1. MoP (molybdenum monophosphide) (space group P-6m2): RPBE calculated band-gap energy 0.00 eV; vs experiment: band gap = 0 eV (a metal, no gap)
2. C40 tantalum disilicide (0001) surface (space group P6_222), t_film = 8.8 Å: LDA (remark: doubtful: it includes the strain energy of another functional's geometry) surface energy σ 2.82 J m-2
3. PbO (plumbous oxide) (space group Pmn2_1), isolated sheet, 1 monolayer: LDA electron affinity 2.76 eV
4. PtS, (101) film, about 9 Å thick: PBEsol ionization potential 5.42 eV
5. WS2 (tungsten(IV) sulfide), Te at the S position (Te_{S}) in a sheet, 1/24 substitution: HSE06 (remark: doubtful) electron affinity 3.63 eV
6. Na2LiAg2F5 (space group Imm2): PBE (remark: doubtful) directionally averaged hole effective mass (harmonic mean) 2.041 mₑ
7. TiWCr2C2 (space group P4mm): MACE-MPA-0 (machine-learned potential) (remark: without LO-TO splitting) highest optical phonon frequency at Γ 624 cm⁻¹
8. TiSn2Si3O12 (space group P2): HSEsol (remark: doubtful: it includes the strain energy of another functional's geometry) E_mix (ref. TiSiO4 and SnSiO4, both P2) -5.226 meV atom⁻¹
9. ordered In0.5Al0.5N (space group R3m), Sn at the In position (Sn_{In}), 1/7 substitution: PBEsol+D3(BJ) calculated largest gap near E_F 0.776 eV, calculated occupied-unoccupied gap 0.000 eV; vs experiment: In0.5Al0.5N (alloy, wurtzite, P63mc): optical gap = 2.56 eV (film, sputtered on sapphire, degenerate n-type 10^20-10^21 cm-3, Burstein-Moss shifted)
10. A15 Nb3Pb: LAK (remark: doubtful) N(E) within ~0.4 eV of E_F 0.955 states/eV per atom
11. FeTeSe (space group Pmn2_1): PET-OMat-S (machine-learned potential) formation energy -0.25 eV atom⁻¹
12. LiCoF4 (space group P21/c), neutral Li vacancy, 36-atom cell: PBE (remark: not the ground state; doubtful) calculated occupied-unoccupied gap 0.000 eV
13. rock-salt scandium(III) nitride (space group Fm-3m), neutral N monovacancy (V_{N}), 32-atom supercell, Sc-rich conditions: PET-OMat-S (machine-learned potential) E_f -0.48 eV
14. ZrTiNbN3 (space group P3m1), (11-20) surface, 7.7 Å film: PBEsol surface energy σ 2.74 J m-2
15. zinc-blende CdSe (space group F-43m): PBEsol bulk modulus B_0 52 GPa; vs experiment: CdSe (P63mc): bulk modulus = 55 GPa
16. Sb2SeTe2 (space group R3m), isolated sheet, 3 monolayers: LDA (remark: doubtful) electron affinity 5.39 eV
17. BiSbSe2Te (space group C2/m), sheet, 2 layers: PBE+D3(BJ) cleavage energy 0.42 J m-2
18. Co2CuAl (space group C2/c): MACE-MPA-0 (machine-learned potential) formation energy -0.11 eV atom⁻¹
19. CoAl6 (010) surface (space group Immm), t_film = 5.6 Å: PET-OMat-S (machine-learned potential) surface energy σ 1.13 J m-2
20. Mg3CdZn2O6 (space group P3m1), neutral O monovacancy (V_{O}) (next to 1 Mg and 3 Zn), relative to the pure elements, supercell of 36 atoms: LDA E_f 5.06 eV
21. δ′-niobium(III) nitride (11-20) surface, t_film = 5.9 Å: PBE (remark: doubtful: it includes the strain energy of another functional's geometry) surface energy σ 2.66 J m-2
22. Al2PCl (space group Pmn2_1), isolated sheet, 1 monolayer: r²SCAN+D3(BJ) electron affinity 5.35 eV
23. InBr3 (indium tribromide) (space group C2/m): PBEsol+D3 calculated minimum vertical band gap 2.413 eV
24. SnGeSi2O8 (space group Pm): PBEsol average nearest-neighbor distance around Ge (CN = 6) 1.897 angstrom, average nearest-neighbor distance around Sn (CN = 6) 2.021 angstrom